Calculated properties

1. RuCoZr2Si2 (space group C2/m, #12): PET-OMat-S (machine-learned potential) atomic volume 16 Å3/atom
2. TlLi2ICl2 (space group I-42m, #121): PET-MAD-S 1.6 (machine-learned potential) heat of formation -1.6 eV per atom
3. Ca2SeF2 (space group P-3m1, #164), at the lattice parameters of Ca2SF2: PBEsol compression modulus 86 GPa
4. Ni2Li (space group Fd-3m, #227): PBEsol ν (Hill average) 0.257, polycrystalline P-wave velocity 6.016 km/s, polycrystalline shear wave velocity 3.439 km/s, elastic Debye temperature θ_D 499.2 K
5. Pt2Mg (space group Fd-3m, #227): HSE06 calculated band gap 0.0 eV
6. GaNi6Mg (space group P4/mmm, #123): r2SCAN+SOC electronic density of states near the Fermi level (within about 0.2 eV) 0.610 states/eV per atom, largest local spin magnetic moment μ_spin 0.462 μ_B, max. abs. orbital moment on a single atom 0.030 μ_B
7. Ga2ZnY9 (space group Cmmm, #65): PBEsol heat of formation -0.3 eV per atom
8. AlPd3PtCo3 (space group C2/c, #15): HSE06 calculated band gap 0.0 eV
9. InAl2As3 (space group Imm2), +1% uniaxial strain along [001]: r2SCAN calculated band gap 1.6 eV
10. Ni3Fe (space group I4/mmm, #139): MACE-MPA-0 (machine-learned potential) atomic volume 11 Å3/atom [measured: Ni3Fe (Pm-3m): volume 11.14 Å³/atom (diffraction)]
11. TaRu (space group P4/mmm), +1% biaxial strain in the (100) plane: TM reflectance (589 nm) 51.34 %, refractive index at 589 nm 4.241, k (589 nm) 2.719, refractive index at 193 nm 1.225, k (193 nm) 3.172
12. V2Cr2C3 (space group C2/m), +1.5% biaxial strain in the (001) plane: TM electronic density of states near the Fermi level (within about 0.2 eV) 0.683 states/eV per atom